Computed values

rock-salt HfN (space group Fm-3m), (001) surface, 9.0 Å film by r²SCAN => surface energy σ 1.7 J/m2
HgGeSe2 (space group Pmn21), (100) facet, 9.8 Å film by LAK => CBM depth below vacuum 5.0 eV
B1 BaTe, (110) facet, 9.8 Å film by HSE06 => theoretical minimum direct energy gap 2.505 eV
2H-WTe2 (space group P63/mmc) by LDA => volume per atom 24 Å3/atom
FeTi2S2Se2 (space group C2/m), (001) facet, 10.5 Å film by r²SCAN (remark: doubtful) => WF 5.0 eV
ε-InSe (space group P-6m2), free-standing 2D crystal, 2 layers by HSE06@PBE => theoretical band gap Eg 1.6 eV [expt.: InSe (P-6m2): optical gap 1.9 eV (film, 2 layers, 300 K, photoluminescence)]
Au3NbSe3S (space group R3m), molybdenum on the niobium site, 1 in 4 by RPBE => theoretical maximum bandgap in the neighbourhood of the Fermi energy 0.497 eV, theoretical ε(lowest unoccupied) − ε(highest occupied) 0.000 eV
Ta2NbN3 (space group P3), lead on the niobium site (3-fold site), 1 in 6 by PBEsol => energy of substitution 5.4 eV
IrCuAl4 (space group R-3m) by PET-OMAD-S (machine-learned potential) => Voigt–Reuss–Hill shear modulus 42.84 GPa, isotropic Young's modulus in the Voigt–Reuss–Hill (VRH) scheme 113.6 GPa, C11 164.9 GPa, C12 76.43 GPa, C13 76.00 GPa, C33 191.2 GPa
Mg3Cd (space group Pm-3m), (111) facet, 12.7 Å film by PBE (remark: doubtful: it includes the strain energy of another functional's geometry) => surface energy σ 0.5 J/m2
Ca2NI (space group R-3m), neutral vacant nitrogen site, 28-atom cell, from the pure elements by PBEsol => formation energy E_f 3.4 eV
Mg2CdZnO4 (space group Pm), neutral Mg-on-Zn antisite, 32-atom cell by PBE+D3 => theoretical maximum bandgap in the neighbourhood of the Fermi energy 1.201 eV, theoretical ε(lowest unoccupied) − ε(highest occupied) 1.201 eV
AgP2BiSe6 (space group R-3), free-standing 2D crystal, 1 layer by LDA => theoretical minimum direct energy gap 1.413 eV [expt.: bulk AgP2BiSe6 (R-3): smallest direct gap 1.67 eV (20 K, micro-thermoreflectance)]
HfTe2 (space group P-3m1), free-standing 2D crystal, 5 layers by PBEsol => density of states N(E) averaged over approximately EF ± 0.2 eV 0.287 states/eV per atom
CrB-type YSi (space group Cmcm), (100) facet, 6.4 Å film by PBE => surface energy σ 1.6 J/m2
CoNi2Si4Ge2 (space group Imm2) by LDA (remark: doubtful: it includes the strain energy of another functional's geometry) => formation energy from the elements -0.4 eV/atom
CuBiOTe (space group P4/nmm), (100) facet, 6.0 Å film by r²SCAN => surface energy σ 0.4 J/m2
rhombohedral B4C, silicon on the boron site (next to 5 B and 1 C), 2.08% Si by PBEsol (remark: doubtful: the moment doesn't fit the electron count, so bands are partly filled on this k-mesh) => total magnetic moment per cell 0.849 Bohr magnetons, maximum spin magnetic moment on a single atom 0.122 Bohr magnetons
LaAlRu (space group Imma), neutral vacant ruthenium site, under +2.25% of biaxial strain in the (001) plane (on the ordered crystal's own axes), 24-atom cell, from the pure elements by revPBE (remark: doubtful: it includes the strain energy of another functional's geometry) => formation energy E_f 1.0 eV
cubic ZrOS by HSE06@PBE => theoretical band gap Eg 3.8 eV
Hg2Mg3S4Se (space group R3m), (11-20) facet, 8.2 Å film by HSE06 => CBM depth below vacuum 3.9 eV
GaAl2P3 (space group P3m1) by LDA => volume per atom 20 Å3/atom
MgTe3 (space group P-421m), (100) facet, 3.9 Å film by PBEsol => ionization potential (IP) 4.9 eV
Heusler MnAu2Al, (110) facet, 6.8 Å film by PW91 => net spin moment 1.1 Bohr magnetons per atom